HSE03 gives HfNbZnIn in P4mm a N(E) within ~0.2 eV of E$_F$ of 0.426 states/eV per atom, an average electron speed at the Fermi level of 4.884 10⁵ m/s, a modulus of rigidity (Hill average) of 60.85 GPa, an isotropic Young's modulus in the Voigt–Reuss–Hill (VRH) scheme of 156.8 GPa, an elastic modulus C$_{11}$ of 216.5 GPa and an elastic modulus C$_{12}$ of 85.43 GPa. optPBE-vdW gives orthorhombic silicon(IV) sulfide (uniaxial strain ∥ [100]: +3%, transverse dimensions constant) an E$_{strained}$ − E$_{unstrained}$ of 0.592 meV atom⁻¹ and a uniaxial stress (tension positive) of 0.351 GPa. r²SCAN gives TiVMo2O6 in R3 (+3.6% biaxial strain in the (0001) plane, other dimensions held) (remark: doubtful: the cells may be in different spin or electronic states, so their differences needn't come from the stated change) a total magnetic moment per atom of 0.54 Bohr magnetons per atom. MACE-MPA-0 (machine-learned potential) gives PdCu$_4$Sb in F$\bar{4}$3m (at 8 GPa) a volume of 13.4 Å³ per atom. r²SCAN predicts that AgCd$_2$BO$_4$ in I$\bar{4}$2m (with the lattice vectors of AgZn$_2$BO$_4$) has a lowest zone-centre optic mode frequency (negative when imaginary) of -119.8 1/cm. GGA-PBEsol predicts that HfTaTi3Ir in R3m has a volume of 16.8 Å³ per atom. MACE-MPA-0 (machine-learned potential) gives ScYInGa in P4mm a lowest zone-centre optic mode frequency (negative when imaginary) of 90.45 1/cm. MACE-MPA-0 (machine-learned potential) predicts that CaRhCoP$_2$ in I$\bar{4}$m2 (under +3% shear between [110] and [001]) has an E$_{strained}$ − E$_{unstrained}$ of 2.444 meV atom⁻¹ and a shear stress τ of 1.766 GPa. HSE predicts that Cd$_5$SSe$_3$Te in R3m (remark: doubtful: it includes the strain energy of another functional's geometry) has a formation energy of -0.56 eV per atom. MS2 predicts that CoSi2 in I4/mcm has a N(E) within ~0.4 eV of E$_F$ of 0.327 states/eV per atom. GGA-PBEsol predicts that InGa3Se4Te2 in Cm has a volume of 27.8 Å³ per atom. r²SCAN predicts that Al2AsSb in R3m has a bulk modulus K of 64 GPa. GGA-PBEsol predicts that BeZnGe$_2$N$_4$ in I$\bar{4}$ has a bulk modulus K of 190 GPa. In the lab, Ca2CuO3 (Immm) shows a volume of 12.56 Å³/atom (diffraction). GGA-PBEsol gives dicalcium cuprate in Immm a volume of 12.2 Å³ per atom. HSE predicts that In$_3$Al$_2$SbSe$_6$ in C2/m has a volume of 25.1 Å³ per atom. GGA-PBEsol predicts that MoW$_3$O$_6$ in R3 has a volume of 10.4 Å³ per atom. GGA-PBEsol predicts that Sr$_6$SiGeO$_2$ in Imm2 (at 1 GPa) has a volume of 24.5 Å³ per atom. SCAN predicts that Li$_2$TlI$_3$ in P$\bar{4}$m2 has a formation energy of -1.25 eV per atom. GGA-PBEsol gives Be$_2$CdPbSe$_4$ in I$\bar{4}$ (remark: without LO-TO splitting) a highest phonon wavenumber at q = 0 (without LO–TO splitting) of 479 1/cm. HSE predicts that molybdenum mononitride in P6$_3$/mmc ((10$\bar{1}$0) biaxial strain, ε$_∥$ = +2.4%, ε$_⊥$ = 0) (remark: without LO-TO splitting) has a highest phonon wavenumber at q = 0 (without LO–TO splitting) of 582 1/cm. r²SCAN+SOC predicts that RbCdSbBr3Cl3 in P1, no. 1 (remark: doubtful) has a directional harmonic mean hole mass ⟨1/m$_h$*⟩⁻¹ of 3.504 m_0. r²SCAN gives MgHg2O3 in Pmm2 a lowest zone-centre optic mode frequency (negative when imaginary) of 12.35 1/cm. HSE12s+SOC gives Li2InBS4 in I-4 a calculated electronic band gap of 4.15 eV. r²SCAN+rVV10 predicts that Ba6MgZnSe8 in R32 has a conduction-band effective mass of 0.82 m_0. When CoSn2 (I4/mcm) is measured, the volume is 18.42 Å³/atom (diffraction). HSE predicts that cobalt distannide in Fm$\bar{3}$m has a volume of 18.9 Å³ per atom. HSE predicts that CdHgMg$_4$S$_6$ in P3m1 has a volume of 23.7 Å³ per atom. HSE12s predicts that RbNaLiP in R3m has a calculated minimum direct band gap of 0.619 eV. M06-2X predicts that AlB$_4$N$_5$ in I$\bar{4}$m2 (-0.75% equibiaxial strain in (001)) has a calculated minimum direct band gap of 8.178 eV. r²SCAN+SOC gives AgInSiSe$_4$ in I$\bar{4}$ a volume of 26.1 Å³ per atom. GGA-PBEsol gives RbKO$_2$ in C2/c an average high-frequency dielectric constant of 2.743 and a mean long-wavelength refractive index of 1.656. r²SCAN predicts that MgPb$_3$S$_2$Se$_2$ in Pmm2 has a formation energy of -0.84 eV per atom. HSE predicts that Sc$_4$Al$_3$ in P6/mmm has a formation energy of -0.36 eV per atom.